1. layered hexagonal AlN (space group P63/mmc), +2.4% uniaxial strain along [0001], other dimensions held: GW (G0W0@PBE) computed direct band gap 4.446 eV [measured: AlN (F-43m): smallest direct gap = 5.93 eV (film, spectroscopic ellipsometry)]